formula  symmetry  case  expt.  method  remark  result
SrBF₅  Pmn2₁, orthorhombic  -  -  rSCAN  doubtful: it includes the strain energy of another functional's geometry  formation energy -3.63 eV per atom
MgV₃N  Pm3̄m, cubic  -  -  TPSS  -  density of states within about 0.2 eV of the Fermi level 1.184 states/eV per atom; spin polarisation near the Fermi level -5.25 %; largest spin moment on one atom 0.441 μB
C₂N₂Se₃  Pnma, orthorhombic  at 1 GPa  -  rVV10  doubtful  hole mass (harmonic mean over directions) 1.097 m_e
CaMg₂Ag₄  I4/mmm, tetragonal  -  -  GGA-PBEsol  -  formation energy -0.25 eV per atom
scheelite lutetium orthovanadate  -  under uniaxial strain of +2.4% in the [100] direction, other dimensions fixed  -  GGA-PBEsol  -  energy relative to the unstrained cell 4.762 meV/atom; uniaxial stress, positive in tension 6.077 GPa
In₂PbFeCl₆  R3̄, rhombohedral  -  -  MACE-MPA-0 (machine-learned potential)  -  elastic constant C44 10.42 GPa; Poisson's ratio (Hill average) 0.366; longitudinal speed of sound in a polycrystal 2.998 km/s; transverse speed of sound in a polycrystal 1.379 km/s; elastic Debye temperature 149.9 K
Y₂Ni₃  Cmce, orthorhombic  -  -  r2SCAN+rVV10  -  volume 17.1 Å³ per atom
CsCl-type cobalt monosilicide  Pm3̄m, cubic  ε_[001] = +1.6%, uniaxial  -  r2SCAN+SOC  -  largest spin moment on one atom 0.933 μB; largest orbital moment on one atom, in size 0.016 μB
Zr₂CrMnCo₂  Cmcm, orthorhombic  ε_biax = -3% in the (100) plane  -  r²SCAN  doubtful: it relaxed to a cell whose proportions differ from the given one's by over 8%  magnetic moment 1.00 μB per atom
C₄H₁₀N₂S₄  P2₁/c, monoclinic  -  -  DFT-LDA  -  electron effective mass 1.33 electron masses
Ba3BiAs4  Immm  +1.5% uniaxial strain along [001]  -  rVV10  -  energy relative to the unstrained cell 1.026 meV/atom; uniaxial stress, positive in tension 0.642 GPa
Na₂LiWO₃F₃  R3, rhombohedral  -  -  GGA-PBEsol  -  electron effective mass 3.00 electron masses
Ti₃C₂Si  P6₃/mmc, hexagonal  [112̄0], [0001] shear strain component = +0.75%  unstrained Ti3C2Si (P63/mmc): band gap = 0 eV (a metal, no gap)  TASK  -  calculated band gap 0.00 eV
Hf₃NiP  Cmcm, orthorhombic  -  -  r²SCAN  -  elastic Debye temperature 302.2 K
Sc₂In₂P₃F₃  C2, monoclinic  ε_[010] = -1.5%, uniaxial  -  r²SCAN  -  electron effective mass 0.28 electron masses
Ba₃Sr₃Pb₂SbGe₃  C2, monoclinic  ε_biax = +2% in the (010) plane  -  r²SCAN  -  lattice constant a 10.52 Å; lattice constant b 12.11 Å; lattice constant c 6.906 Å; density 5.520 g/cm³; mean distance to the nearest neighbour 3.206 Å; shortest distance from Ge to its first shell of neighbours 2.902 Å
Nb₅Mo₃  P4/mmm, tetragonal  -  -  r2SCAN+rVV10  -  density of states within about 0.2 eV of the Fermi level 0.813 states/eV per atom
Pb₃Cl₄Br₂  P3̄m1, trigonal  -  -  HSEsol  -  calculated smallest direct gap 4.000 eV
calcium astatide  P3̄m1, trigonal  ε_biax = +2% in the (0001) plane  -  r2SCAN+rVV10  -  calculated smallest direct gap 3.343 eV
Pb4Sn3S7  Imm2  -1.5% uniaxial strain along [100]  -  HSE  -  energy relative to the unstrained cell 2.094 meV/atom; uniaxial stress, positive in tension -1.483 GPa
CdHg₃S₄  P4̄3m, cubic  -  -  Stillinger-Weber (force field)  -  volume 25.1 Å³ per atom
cadmium metavanadate  Amm2, orthorhombic  -  -  MACE-MPA-0+D3(BJ) (machine-learned potential)  without LO-TO splitting  highest zone-center phonon 1011 cm⁻¹
Mo₇RhNi₂  P3m1, trigonal  using the Ru₇RhNi₂ cell parameters  -  DFT-LDA  -  density of states within about 0.2 eV of the Fermi level 0.937 states/eV per atom
Cd₂Be₂SSe₃  P3m1, trigonal  -  -  HSE  -  calculated band gap 2.17 eV
NiCu₆  C2/m, monoclinic  -  -  GGA-PBEsol  without LO-TO splitting  highest zone-center phonon 271 cm⁻¹
KSbI₄  C2/m, monoclinic  +1.5% equibiaxial strain in (100), other strain components zero  -  evGW0@r2SCAN  -  calculated smallest direct gap 2.959 eV
V₅Te₄  I4/m, tetragonal  at 1.5 GPa  -  GGA-PBEsol  -  density of states within about 0.2 eV of the Fermi level 0.667 states/eV per atom; spin polarisation near the Fermi level -0.50 %; largest spin moment on one atom 0.083 μB
bromine  I4/mmm, tetragonal  -  -  MVS  -  density of states within about 0.2 eV of the Fermi level 0.456 states/eV per atom; mean Fermi velocity 12.20 10⁵ m/s
In2Zn2O5  P-3m1  -  -  r2SCAN+rVV10  -  calculated smallest direct gap 1.683 eV
CsLiZnTe₂  I4̄m2, tetragonal  -  -  GGA-PBEsol  -  volume 30.2 Å³ per atom
LiHf2Cl6  P-31m  at 1 GPa  -  HSE  -  density of states within about 0.2 eV of the Fermi level 0.553 states/eV per atom
LuCo₃CuC  P6/mmm, hexagonal  -  -  r²SCAN  -  density of states within about 0.4 eV of the Fermi level 0.838 states/eV per atom